DFT results

According to GGA-PBE, YSc6InN8 in C2/m (+1.6% uniaxial strain along [001]) has a unit cell dimension a of 10.29 Å, a b-axis lattice constant of 4.593 Å, a cell length c of 9.306 Å, a calculated density of 4.959 g cm⁻³, an average distance from each atom to its closest neighbor of 2.255 Å and a minimum first-shell distance around N of 2.211 Å.
At the GGA-PBEsol level, SrMgHfZrO6 in Pmm2 (P = 8 GPa) shows a unit cell dimension a of 5.672 Å, a b-axis lattice constant of 5.675 Å, a cell length c of 4.125 Å, a calculated density of 5.974 g cm⁻³, an average distance from each atom to its closest neighbor of 2.057 Å and a minimum first-shell distance around Mg of 2.075 Å.
At the r²SCAN level, CsKMgSe2 in P-4m2 (at 1.5 GPa) shows a unit cell dimension a of 4.766 Å, a cell length c of 7.158 Å, a calculated density of 3.619 g cm⁻³, an average distance from each atom to its closest neighbor of 2.947 Å, a minimum first-shell distance around K of 3.312 Å and a largest K–ligand distance in the first coordination shell of 3.370 Å.
According to GGA-PBEsol, InPtZn in Imma has a unit cell dimension a of 5.176 Å, a b-axis lattice constant of 5.460 Å, a cell length c of 7.148 Å, a calculated density of 12.34 g cm⁻³, an average distance from each atom to its closest neighbor of 2.719 Å and a minimum first-shell distance around Pt of 2.594 Å.
At the PBE+U level, ZnCrAlO4 in Imma shows a unit cell dimension a of 5.840 Å, a b-axis lattice constant of 5.917 Å and a cell length c of 8.355 Å.
At the GGA-PBEsol level, In3Al2P5 in I-4m2 (+2% (001) biaxial strain) shows a unit cell dimension a of 4.119 Å, a cell length c of 27.91 Å, a calculated density of 3.880 g cm⁻³, an average distance from each atom to its closest neighbor of 2.474 Å, a minimum first-shell distance around P of 2.408 Å and a largest P–ligand distance in the first coordination shell of 2.547 Å.
At the GGA-PBEsol level, α-GeTe shows a unit cell dimension a of 4.155 Å, a cell length c of 10.43 Å, a calculated density of 6.398 g cm⁻³, an average distance from each atom to its closest neighbor of 2.831 Å, a minimum first-shell distance around Te of 2.831 Å and a largest Te–ligand distance in the first coordination shell of 3.105 Å. Experiment gives it a = 4.173, c = 10.691 Å (300 K, diffraction) and a density of 6.14 g/cm³.
At the GGA-PBEsol level, Ca2Hf2SiCl5 in Immm shows a unit cell dimension a of 3.836 Å, a b-axis lattice constant of 7.364 Å, a cell length c of 15.73 Å, a calculated density of 4.802 g cm⁻³ and an average distance from each atom to its closest neighbor of 2.620 Å.